Calculated properties

According to PBE, monoclinic Hf₄S₃Se₃Te₂ in Pm, monoclinic has a calculated band gap of 0.0 eV.
According to PBEsol, tetragonal PbSnO₂Se in I4mm, tetragonal has a density of states within about 0.2 eV of the Fermi level of 0.407 states/eV per atom.
At the LDA level, MgSiAs2O8 in Amm2 shows a calculated smallest direct gap of 2.311 eV.
At the LDA level, orthorhombic HfZrO₄ in Pmmn, orthorhombic ((001) plane strained biaxially by -1.6%) shows a lattice constant a of 3.488 Å, a lattice constant b of 3.488 Å, a lattice constant c of 10.27 Å, a density of 8.872 g/cm³, a mean distance to the nearest neighbour of 2.047 Å and a shortest distance from Hf to its first shell of neighbours of 2.041 Å.
According to PW91, orthorhombic In₂GaNAs₂ in Imm2, orthorhombic (remark: doubtful: it includes the strain energy of another functional's geometry) has a formation energy of 0.0 eV per atom.
According to PBE+D3, MgZnO2 in P3m1 has a volume of 12 Å³ per atom.
According to HSE06@PBE, orthorhombic InAl₂PAs₂ in Imm2, orthorhombic ((010) plane strained biaxially by -2.4%) has a calculated band gap of 1.8 eV.
At the PBE level, SnSi3 in P-4m2 (+1.5% uniaxial strain along [110]) shows a volume of 24 Å³ per atom.
At the PBEsol level, 6H-SiC ((112̄0) plane strained biaxially by +1.2%) shows an energy relative to the unstrained cell of 4.977 meV/atom and a mean in-plane stress, positive in tension of 6.378 GPa.
According to PBE, PtMnSb in F-43m has a net magnetic moment of 1.3 μB per atom. In experiments on it, the saturation moment per atom is 1.38 μB.
According to Tersoff (force field), zinc-blende ZnO ((110) plane strained biaxially by -1.5%) has a volume of 12 Å³ per atom. When unstrained ZnO (P63mc) is measured, the volume is 11.90 Å³/atom (293 K, diffraction).
At the TPSS level, trigonal TiTaNbC₃ in P3m1, trigonal shows a calculated band gap of 0.0 eV.
According to GW (G0W0@LDA), trigonal InGaP₂ in P3m1, trigonal ((0001) plane strained biaxially by -2.4%) has a calculated band gap of 1.5 eV. In the lab, unstrained Ga0.5In0.5P (alloy, F-43m) shows a band gap of 1.9 eV (298 K, direct, random alloy (disordered Ga/In)).
At the GW (G0W0@LDA) level, CdI2-type HfSe₂ shows a calculated band gap of 0.8 eV. In the lab, it shows a band gap of 1.1 eV.
According to PBE, orthorhombic MnNiGe (+3.6% uniaxial strain parallel to [010]) has a longest distance from Mn to its first shell of neighbours of 3.241 Å.
At the LDA level, trigonal Sn₂Ge₃Si₃ in P3m1, trigonal (P = 4 GPa) (remark: without LO-TO splitting) shows a highest zone-center phonon frequency of 435 cm⁻¹.
According to SevenNet-l3i5 (machine-learned potential), cubic MgCu₂ in Fd3̄m, cubic (P = 15 GPa) has a volume of 13 Å³ per atom. In experiments on MgCu2 (Fd-3m) at ambient pressure, the volume is 14.42 Å³/atom (diffraction).
At the PBEsol level, rhombohedral Ni₃TeO₆ in R3, rhombohedral ((0001) plane strained biaxially by -2%) shows a volume of 10 Å³ per atom. In the lab, unstrained Ni3TeO6 (R3) shows a volume of 10.37 Å³/atom (292 K, diffraction).
According to PET-MAD-S 1.6 (machine-learned potential), tetragonal La₂AlRuO₆ in P4/mmm, tetragonal (P = 6 GPa) has a volume of 11 Å³ per atom.
At the PET-OMat-S (machine-learned potential) level, tetragonal Sr₂AlFeO₆ in P4/mmm, tetragonal (remark: without LO-TO splitting) shows a highest zone-center phonon frequency of 564 cm⁻¹.
According to LDA, tetragonal SiGeO₄ in I4₁md, tetragonal has a formation energy of -2.6 eV per atom.
At the r²SCAN level, monoclinic Sn₇Si₅ in C2, monoclinic (remark: without LO-TO splitting) shows a highest zone-center phonon frequency of 414 cm⁻¹.
At the PBEsol level, tetragonal TlAl₂CSb in P4mm, tetragonal shows a density of states within about 0.2 eV of the Fermi level of 0.414 states/eV per atom.
At the GLLB-SC level, ilmenite-type NaNbO₃ in R3̄, rhombohedral (+2% strain along [112̄0], no Poisson relaxation) shows a calculated smallest direct gap of 6.535 eV. Experimentally, unstrained NaNbO3 (Pbcm) has a smallest direct gap of 4.45 eV (295 K, spectroscopic ellipsometry).